{"compound": "stibnite Sb2S3", "space_group": "Pnma", "method": "r²SCAN+rVV10", "density [g/cm³]": 4.56, "energy above competing phases [meV/atom]": -68, "cohesive energy [eV/atom]": 3.28, "measured": "density 4.6 g/cm³ (293 K), cohesive energy 3.12 eV per atom (heats of formation)"}
{"compound": "Ba2AlPaO6 (barium aluminum protactinium oxide)", "space_group": "Fm-3m, #225", "method": "r²SCAN", "magnetic moment [μB per atom]": 0.00}
{"compound": "RbBF4", "space_group": "I-42m, #121", "method": "HSE06", "calculated band gap [eV]": 9.79}
{"compound": "Cs3Fe2W9O30 (cesium iron tungsten oxide)", "space_group": "Cm, #8", "method": "r²SCAN+U", "volume [Å³ per atom]": 15.3}
{"compound": "LiGaMo2O8 (lithium gallium molybdenum oxide)", "space_group": "P-1, #2", "method": "GGA-PBEsol", "volume [Å³ per atom]": 12.9, "measured": "volume 12.93 Å³/atom (293 K, diffraction)"}
{"compound": "NaLiSiF6", "space_group": "P321", "method": "GW (G0W0@r²SCAN)", "calculated band gap [eV]": 13.66}
{"compound": "Cs2SnI6 (cesium tin iodide)", "space_group": "Fm-3m, #225", "method": "a fit to the RPA's screening (on r²SCAN's bands)", "inverse range of the screening [Å⁻¹]": 1.13}
{"compound": "ordered BaMn2As0.5P1.5", "space_group": "P4mm, #99", "method": "r²SCAN", "largest atomic moment [μB]": 3.77, "magnetisation [T]": 0.00, "lead of parallel spins over the best other order [meV per magnetic atom]": -492}
{"compound": "RbTmS2 (rubidium thulium sulfide)", "space_group": "R-3m, #166", "method": "HSE06", "remark": "4f levels left out", "calculated band gap [eV]": 3.16}
{"compound": "Ra2FeO4 (radium iron oxide)", "space_group": "C2/m, #12", "method": "r²SCAN", "magnetic moment [μB per atom]": 0.00}
{"compound": "vacancy-ordered double perovskite Cs2TeBr6", "method": "HSE06", "calculated band gap [eV]": 2.65, "measured": "optical gap 2.68 eV (powder, UV-visible absorption)"}
{"compound": "Ta-Os-Ga compound Ta2Os2Ga", "space_group": "R-3m, #166", "method": "r²SCAN", "density [g/cm³]": 17.44, "cohesive energy [eV/atom]": 7.33, "states at Fermi level [per eV per atom]": 0.29}